{"formula": "Ag3AsSe3", "sg": "R3c, no. 161", "expt.": "formation enthalpy -101.8 kJ/mol, or -0.1507 eV/atom (powder, 298 K, EMF with solid electrolyte)", "xc": "AM05", "remark": "doubtful: it includes the strain energy of another functional's geometry", "enthalpy of formation [eV atom⁻¹]": -0.04}
{"formula": "GaAlB2N4", "sg": "Cm, no. 8", "case": "-1.2% biaxial strain in the (001) plane", "xc": "PET-OMAD-S+D3(BJ) (machine-learned potential)", "E_strain [meV atom⁻¹]": 3.978, "direction-averaged in-plane stress σip (positive for tension) [GPa]": -6.678}
{"formula": "Cd2Al3GaS8", "sg": "C2", "case": "+3% biaxial strain in the (010) plane", "xc": "r2SCAN", "cell parameter a [Å]": 8.154, "lattice parameter b [Å]": 9.750, "lattice parameter c [Å]": 8.154, "density [g/cm^3]": 3.238, "average distance from each atom to its closest neighbor [Å]": 2.304, "shortest bond length from Cd to its first coordination sphere [Å]": 2.576}
{"formula": "Li2SbVO6", "sg": "R-3, no. 148", "xc": "vdW-DF-C09", "CBM effective mass [mₑ]": 1.02}
{"formula": "CdZnSSe", "sg": "P3m1, no. 156", "case": "-1.2% uniaxial strain along [0001]", "xc": "LDA", "E_strain [meV atom⁻¹]": 0.982, "σ (uniaxial, tension positive) [GPa]": -1.098}
{"formula": "Co2C", "sg": "Pnnm, no. 58", "case": "+1.5% shear strain between [001] and [010]", "xc": "LDA", "density of states N(E) averaged over approximately EF ± 0.2 eV [states/eV per atom]": 0.883, "E_strain [meV atom⁻¹]": 0.647, "shearing stress (τ) [GPa]": 1.578}
{"formula": "SrAg4PSb", "sg": "R3m, no. 160", "xc": "PBEsol", "density of states N(E) averaged over approximately EF ± 0.2 eV [states/eV per atom]": 0.159}
{"formula": "Ag6InSn", "sg": "Pmm2, no. 25", "case": "+0.5% biaxial strain in the (100) plane", "xc": "PBEsol", "density of states N(E) averaged over approximately EF ± 0.2 eV [states/eV per atom]": 0.306}
{"formula": "Co2AgAl2", "sg": "R-3m", "xc": "LDA", "density of states N(E) averaged over approximately EF ± 0.2 eV [states/eV per atom]": 0.910, "near-EF spin polarization [%]": -53.40, "largest on-site spin moment [μ_B]": 1.120}
{"formula": "α-CsCl", "sg": "Pm-3m", "case": "-1.5% biaxial strain in the (111) plane", "expt.": "unstrained CsCl (Pm-3m): volume 34.84 Å³/atom (diffraction)", "xc": "r2SCAN", "average volume per atom [Å^3/atom]": 34.9}
{"formula": "zinc blende ZnSe", "case": "-2.4% uniaxial strain along [110]", "xc": "Stillinger-Weber (force field)", "E_strain [meV atom⁻¹]": 2.935, "σ (uniaxial, tension positive) [GPa]": -1.749}
{"formula": "Ag3Cu2In", "sg": "P-6m2, no. 187", "case": "+3% biaxial strain in the (0001) plane", "xc": "PBE", "cell parameter a [Å]": 3.055, "lattice parameter c [Å]": 13.08, "density [g/cm^3]": 8.883, "average distance from each atom to its closest neighbor [Å]": 2.759, "shortest bond length from In to its first coordination sphere [Å]": 2.776, "maximum first-shell In–neighbour separation r_max [Å]": 3.055}
{"formula": "L12 NbCo3", "sg": "Pm-3m", "xc": "PBEsol", "average volume per atom [Å^3/atom]": 11.5}
{"formula": "NdMn2Si2", "sg": "I4/mmm, no. 139", "case": "-1% uniaxial strain along [001]", "expt.": "unstrained NdMn2Si2 (I4/mmm): ordered moment 2.83 μB (for Nd, 1.6 K, neutron diffraction)", "xc": "PBEsol", "density of states N(E) averaged over approximately EF ± 0.2 eV [states/eV per atom]": 1.554, "near-EF spin polarization [%]": 57.56, "largest on-site spin moment [μ_B]": 2.854, "E_strain [meV atom⁻¹]": 0.675, "σ (uniaxial, tension positive) [GPa]": -1.335}
{"formula": "InGaS2", "sg": "R3m", "case": "-2% biaxial strain in the (0001) plane", "xc": "MACE-MPA-0+D3(BJ) (machine-learned potential)", "frequency of the lowest Γ-point optical mode (negative values denote imaginary frequencies) [cm^-1]": 63.76}
{"formula": "GePb3C3Sn", "sg": "Pm, no. 6", "case": "-1% biaxial strain in the (100) plane", "xc": "PBEsol", "maximum first-shell Pb–neighbour separation r_max [Å]": 2.578, "strain component in the direction normal to (100) [%]": 0.653}
{"formula": "Sb3GaSe4Te2", "case": "ultrathin sheet, +3% biaxial strain in its plane", "xc": "PBE", "remark": "without LO-TO splitting", "maximum zone-center phonon frequency (no LO-TO splitting) [cm^-1]": 225}
{"formula": "Nowotny–Juza LiZnP", "case": "+2% biaxial strain in the (001) plane, other dimensions held", "xc": "PBEsol", "orientationally averaged effective hole mass (harmonic average) [mₑ]": 0.206, "E_strain [meV atom⁻¹]": 5.945, "direction-averaged in-plane stress σip (positive for tension) [GPa]": 3.166}
{"formula": "In2PN", "sg": "P3m1, no. 156", "case": "at 2 GPa", "xc": "PBEsol", "computed E_gap [eV]": 0.00}
{"formula": "CdZnS2", "sg": "P3m1, no. 156", "xc": "PBEsol", "remark": "doubtful: the k-mesh, or the interpolation on it, may be too coarse", "relative permittivity εr (electronic contribution, averaged over directions)": 6.234}
{"formula": "Mn3TeO6", "sg": "R-3, no. 148", "xc": "TPSS", "remark": "not the ground state", "net magnetic moment μ [μB per atom]": 1.50}
{"formula": "Pb2AsI", "sg": "Amm2", "xc": "HSE06@PBE", "computed direct gap Eg,dir [eV]": 0.714}
{"formula": "C14 Laves phase TiFe2", "sg": "P6_3/mmc, no. 194", "expt.": "ordered moment 1.4 μB (for Fe, the largest, on the 6h site, at 4 K)", "xc": "LDA", "density of states N(E) averaged over approximately EF ± 0.4 eV [states/eV per atom]": 1.302, "near-EF spin polarization [%]": -6.94, "largest on-site spin moment [μ_B]": 0.632}
{"formula": "β-GaSe", "case": "+1.6% biaxial strain in the (0001) plane", "xc": "vdW-DF-cx", "frequency of the lowest Γ-point optical mode (negative values denote imaginary frequencies) [cm^-1]": 13.98}
{"formula": "LaLuO3", "sg": "P3m1, no. 156", "xc": "PBEsol", "density [g/cm^3]": 8.522, "average distance from each atom to its closest neighbor [Å]": 2.255, "cell parameter a [Å]": 3.729, "lattice parameter c [Å]": 5.855, "mean bond length between the La site and its 7 nearest neighbours [Å]": 2.456}
{"formula": "Bi2SbS3", "sg": "P-3m1, no. 164", "case": "at 2 GPa", "xc": "LAK", "remark": "doubtful", "total density of states (TDOS) at EF [states/eV per atom]": 0.464}
{"formula": "CuPt-type InGaAs2", "xc": "r2SCAN", "GH [GPa]": 35.56, "Young's modulus E in the Hill approximation [GPa]": 89.73, "energy relative to the P3m1 phase [meV atom⁻¹]": -10.41, "Poisson's ratio from the Hill-averaged bulk and shear moduli": 0.262, "Vickers hardness (empirical model) [GPa]": 5.369, "longitudinal sound velocity vl (polycrystalline) [km/s]": 4.509}
{"formula": "La2Cl3Br3", "sg": "Pm", "case": "+5.4% shear strain between [010] and [001]", "xc": "PBEsol", "computed direct gap Eg,dir [eV]": 3.361}
{"formula": "Pb5S4Se", "sg": "I-4m2, no. 119", "xc": "RPBE", "remark": "doubtful", "orientationally averaged effective hole mass (harmonic average) [mₑ]": 0.675}
{"formula": "Ni3Cu2Al5", "sg": "P4/mmm, no. 123", "xc": "PBE", "cell parameter a [Å]": 2.907, "lattice parameter c [Å]": 14.88, "density [g/cm^3]": 5.784, "average distance from each atom to its closest neighbor [Å]": 2.516, "shortest bond length from Cu to its first coordination sphere [Å]": 2.587, "maximum first-shell Cu–neighbour separation r_max [Å]": 2.998}
{"formula": "Sn3SiC2", "sg": "P3m1, no. 156", "xc": "LDA", "average volume per atom [Å^3/atom]": 17.8}
{"formula": "WBiI", "sg": "P-6m2, no. 187", "xc": "LDA", "density of states N(E) averaged over approximately EF ± 0.2 eV [states/eV per atom]": 0.863}